Calculated properties

[DFT-r2SCAN] Cu₂Sc₃Zn (P4/mmm, No. 123), -0.5% uniaxial deformation along [110]: frequency of the lowest Γ-point optical mode (negative values denote imaginary frequencies) = 103.5 cm⁻¹
[DFT-PBEsol] O₆ScV₃ (R3, No. 146): frequency of the lowest Γ-point optical mode (negative values denote imaginary frequencies) = 195.2 cm⁻¹
[rVV10] NbSe₆Ti₂ (R3̄, No. 148): frequency of the lowest Γ-point optical mode (negative values denote imaginary frequencies) = 83.23 cm⁻¹
[r2SCAN+D3(BJ)-ATM] scandium orthovanadate (P2/c, No. 13), -2.4% uniaxial deformation along [010]: frequency of the lowest Γ-point optical mode (negative values denote imaginary frequencies) = 138.4 cm⁻¹, mean clamped-ion dielectric constant = 6.113, directionally averaged long-wavelength refractive index = 2.472
[Stillinger-Weber (force field)] Hg₄S₂SeTe (Amm2, No. 38): frequency of the lowest Γ-point optical mode (negative values denote imaginary frequencies) = 44.07 cm⁻¹
[DFT-r2SCAN] BaFeLaO₄ (I4mm, No. 107): frequency of the lowest Γ-point optical mode (negative values denote imaginary frequencies) = 90.71 cm⁻¹
[DFT-PBEsol] Ag₂Zn (I4/mmm, No. 139), (100) in-plane biaxial strain of +1.2%: frequency of the lowest Γ-point optical mode (negative values denote imaginary frequencies) = 87.86 cm⁻¹
[DFT-PBEsol] magnesium wolframate (I4₁/a, No. 88): frequency of the lowest Γ-point optical mode (negative values denote imaginary frequencies) = 83.19 cm⁻¹, mean clamped-ion dielectric constant = 4.366, directionally averaged long-wavelength refractive index = 2.090, refractive index difference n_e − n_o = 0.029 [lab value: MgWO4 (P2/c): refractive index 2.167 (at 1064 nm, greatest principal value, prisms)]